DFT results

- ScInO3 (R-3c, #167): DFT (PBE) average volume per atom 12.7 A^3/atom
- Zn3Bi2 (Pn-3m, #224): SevenNet-l3i5 (machine-learned potential) average volume per atom 28.9 A^3/atom
- PtZnGe2 (P-3m1, #164): PET-OMAD-S (machine-learned potential) average volume per atom 17.6 A^3/atom
- CoNiTe2 (P-3m1), at 5 GPa: CHGNet 0.3.0 (machine-learned potential) average volume per atom 17.3 A^3/atom
- Ta2O5 (I4/mmm, #139): optB88-vdW average volume per atom 19.2 A^3/atom [experiment: Ta2O5 (Pmmm): volume 12.73 Å³/atom (diffraction)]
- BaSrPb2O6 (P4/mmm): r2SCAN meta-GGA average volume per atom 15.5 A^3/atom
- Zn2VAsO7 (C2/m, #12), C2/m order with 100% unlike pairs: PET-OMat-S (machine-learned potential) average volume per atom 12.5 A^3/atom
- LiNbO3-type ZnGeO3, -2% biaxial strain in the (0001) plane: PBE+D3 average volume per atom 9.7 A^3/atom
- Sr2GaBiO6 (Fm-3m, #225): PET-OMat-S (machine-learned potential) average volume per atom 13.7 A^3/atom
- ZnAl2 (P-3m1, #164): DFT (PBE) (remark: doubtful: the k-mesh, or the interpolation on it, may be too coarse) average volume per atom 16.1 A^3/atom
- ordered ZnS0.5Se0.5 (Pmn2_1, #31): DFT (PBEsol) average volume per atom 20.8 A^3/atom
- Sr2HfPbO6 (P4/mmm): DFT (PBEsol) average volume per atom 14.4 A^3/atom
- ZrSeTe (R3m, #160): PBE+D3(BJ) average volume per atom 26.8 A^3/atom
- AlB2-type TaB2 (P6/mmm), +0.75% biaxial strain in the (0001) plane: PET-OMat-S (machine-learned potential) average volume per atom 9.3 A^3/atom [experiment: unstrained TaB2 (P6/mmm): volume 8.93 Å³/atom (diffraction)]
- ordered Mg0.5Zn0.5O (Pmm2, #25): PBEsol+U average volume per atom 11.9 A^3/atom
- AlPS4 (P-42c, #112): PBE+D3(BJ) average volume per atom 23.3 A^3/atom [experiment: AlPS4 (P222): volume 23.99 Å³/atom (diffraction)]
- Nb (Im-3m, #229): MACE-MPA-0 (machine-learned potential) average volume per atom 18.2 A^3/atom [experiment: volume 17.98 Å³/atom (diffraction)]
- ordered Cd0.5Zn0.5Te (P-4m2, #115): PBE+D4 average volume per atom 31.7 A^3/atom
- MgO (Fm-3m), -2.4% uniaxial strain along [111]: PBE+D3(BJ) average volume per atom 9.3 A^3/atom [experiment: unstrained MgO (Fm-3m): volume 9.34 Å³/atom (300 K, diffraction)]
- ZrNiCu (P-62m, #189): WC average volume per atom 14.6 A^3/atom
- HfNBr (Pmmn, #59), at 6 GPa: PET-OMat-S+D3(BJ) (machine-learned potential) average volume per atom 18.7 A^3/atom [experiment: HfNBr (Pmmn) at ambient pressure: volume 21.12 Å³/atom (diffraction)]
- MgWO4 (I4_1/amd, #141): PET-MAD-S 1.6 (machine-learned potential) average volume per atom 12.6 A^3/atom [experiment: MgWO4 (P2/c): volume 11.00 Å³/atom (diffraction)]
- NaBaBi (P-62m), +0.75% biaxial strain in the (0001) plane: DFT (PBEsol) average volume per atom 36.3 A^3/atom [experiment: unstrained NaBaBi (P-62m): volume 36.16 Å³/atom (diffraction)]
- In4Ga2P3As3 (Cm): DFT (PBEsol) average volume per atom 24.9 A^3/atom
- Sr3HfTiO7 (I4mm, #107): DFT (PBEsol) average volume per atom 13.7 A^3/atom
- Li2Zn2GaSb (Pm, #6), -3.6% biaxial strain in the (001) plane: DFT (PBE) average volume per atom 17.5 A^3/atom
- MgCdZn4O6 (P2/m, #10), +1.6% biaxial strain in the (001) plane: DFT (PBEsol) average volume per atom 10.5 A^3/atom
- LiAlO2 (P3m1, #156): rigid-ion Morse (force field) average volume per atom 9.7 A^3/atom [experiment: LiAlO2 (P41212): volume 10.43 Å³/atom (345 K, diffraction)]
- ZrTaSi2 (Pmmm, #47): r2SCAN meta-GGA average volume per atom 16.8 A^3/atom
- TiMoN2 (P6_3/mmc, #194), at 8 GPa: SevenNet-l3i5 (machine-learned potential) average volume per atom 9.7 A^3/atom
- MgSiN2 (R3m, #160): PBE+D3(BJ) average volume per atom 10.8 A^3/atom
- Ge3C (P6_3mc, #186), +2.25% biaxial strain in the (0001) plane: GFN1-xTB (tight binding) average volume per atom 19.2 A^3/atom